With r2SCAN, we obtain for MoReS2Te2 (Imm2) (-1.6% biaxial strain in the (001) plane) an atomic volume of 22 Å^3/atom. With MACE-MPA-0 (machine-learned potential), we obtain for Zr3PdNiCuAl3 (P-6) (+1.5% biaxial strain in the (11-20) plane) a strain energy of 3.770 meV/atom and a ⟨σ$_{∥}$⟩ (tension positive) of 2.349 GPa. Calculations on orthorhombic AlAg$_{6}$Mg$_{5}$ (Immm, No. 71) with MS0 (remark: doubtful: it includes the strain energy of another functional's geometry) yield a ΔH$_{f}$ of -0.3 eV per atom. Calculations on chalcopyrite InCuTe$_{2}$ with HSE06 (remark: doubtful: it includes the strain energy of another functional's geometry) yield a ΔH$_{f}$ of -0.4 eV per atom. When InCuTe2 (I-42d) is measured, the formation enthalpy is -107.1 kJ/mol, or -0.2775 eV/atom. With MS-B86bl, we obtain for trigonal Al$_{2}$MoTi$_{3}$ (P$\bar{3}$m1, No. 164) (-1.5% uniaxial strain along [0001]) (remark: doubtful: the average over energy may be far from the value at the Fermi level itself, and can even change the other way) a N(E) within ~0.2 eV of E$_{F}$ of 0.410 states/eV per atom. Calculations on orthorhombic PtRh$_{5}$TaTi (Pmm2, No. 25) with optB86b-vdW yield a calculated band-gap energy of 0.0 eV. With PBE0, we obtain for LaScAl2O6 (P-3m1) a calculated E$_{g}$^dir of 6.062 eV and a median energy of optical transitions of 11.88 eV. With LDA, we obtain for a sheet of InSbSiTe4 (remark: doubtful) a CBM depth below vacuum of 4.6 eV. Calculations on monoclinic Nb$_{2}$FeS$_{6}$ (Cm, No. 8) (+0.8% uniaxial strain along [010]) with HSE06+D3 yield a calculated E$_{g}$^dir of 1.886 eV, a strain energy of 0.460 meV/atom and a tension-positive uniaxial stress of 1.148 GPa. Calculations on orthorhombic CdCa$_{3}$O$_{4}$ (Pmmm, No. 47) with r2SCAN yield an atomic volume of 14 Å^3/atom. With DD-r2SCANH, we obtain for monoclinic Sr$_{2}$SiS$_{4}$ (P2$_{1}$/m, No. 11) a calculated E$_{g}$^dir of 4.889 eV. Experimentally, it has an optical gap of 4.35 eV (roughly, the onset of absorption, at an unstated temperature, by diffuse reflectance, on a powder). With r2SCAN+D3(BJ), we obtain for trigonal PtHf$_{3}$S$_{8}$ (P$\bar{3}$m1, No. 164) a CBM effective mass of 0.61 m_e. With r2SCAN, we obtain for cubic CuCoRhW (F$\bar{4}$3m, No. 216) a N(E) within ~0.2 eV of E$_{F}$ of 0.618 states/eV per atom, an average Fermi velocity of 2.493 10⁵ m/s and a spin polarization near the Fermi level of 69.56 %. With r2SCAN, we obtain for monoclinic Ag$_{2}$SiS$_{3}$ (Cc, No. 9) a ΔH$_{f}$ of -0.5 eV per atom. With r2SCAN, we obtain for rhombohedral CrCoF$_{6}$ (R$\bar{3}$, No. 148) a lattice parameter a of 4.897 Å, a c of 13.25 Å, a crystallographic density D$_{x}$ of 4.073 g/cc and an average nearest-neighbor distance ⟨d$_{NN}$⟩ of 1.885 Å. With PBEsol, we obtain for Zr2SnC MAX phase (P63/mmc) a B$_{0}$ of 140 GPa.